{"compound": "AlPO4", "space_group": "I-4", "method": "HSE06@PBE", "theoretical smallest direct gap [eV]": 7.561}
{"compound": "AuBrClNa", "space_group": "R3m", "method": "PBE", "density [g/cm³]": 4.573, "mean distance to the nearest neighbour [Å]": 2.659, "lattice constant a [Å]": 4.515, "lattice constant c [Å]": 20.69, "mean distance from the Au site to its 6 nearest neighbours [Å]": 3.221}
{"compound": "chalcopyrite zinc germanium arsenide", "system": "-3% axial strain in the [001] direction", "method": "PBE", "volume [Å³/atom]": 23.3, "measured": "unstrained ZnGeAs2 (I-42d): volume = 22.40 Å³/atom (diffraction)"}
{"compound": "PbTiCl3I3", "system": "sheet", "method": "WC", "electron affinity [eV]": 5.06}
{"compound": "SrNiGe (strontium nickel germanide)", "space_group": "Pnma", "method": "PBE", "magnetic moment [μB/atom]": 0.00}
{"compound": "Cu2PF", "space_group": "R-3m", "method": "PBEsol", "density of states within about 0.2 eV of the Fermi level [states/eV per atom]": 0.325, "mean Fermi velocity [10⁵ m/s]": 5.807}
{"compound": "ZrSn3Se8", "space_group": "R-3m", "method": "LDA", "theoretical band gap [eV]": 0.00}
{"compound": "Al3As2Sb", "space_group": "I-4m2", "system": "Imm2 ordering", "method": "PBEsol", "energy relative to the I-4m2 order [meV/atom]": -0.002}
{"compound": "Al2PSb", "space_group": "P3m1", "system": "on the lattice of Ga2PSb", "method": "r2SCAN", "mean distance to the nearest neighbour [Å]": 2.444, "mean distance from the Al site to its 4 nearest neighbours [Å]": 2.516}
{"compound": "AsCd3P", "space_group": "Cmme", "method": "PBEsol", "volume [Å³/atom]": 24.3}
{"compound": "C2NbSi", "space_group": "R3m", "method": "PET-OMat-S (machine-learned potential)", "remark": "without LO-TO splitting", "highest zone-center phonon [cm-1]": 702}
{"compound": "ordered Cs0.5Rb0.5H", "space_group": "R-3m", "method": "PBE", "remark": "doubtful", "hole mass (harmonic mean over directions) [m_e]": 0.813}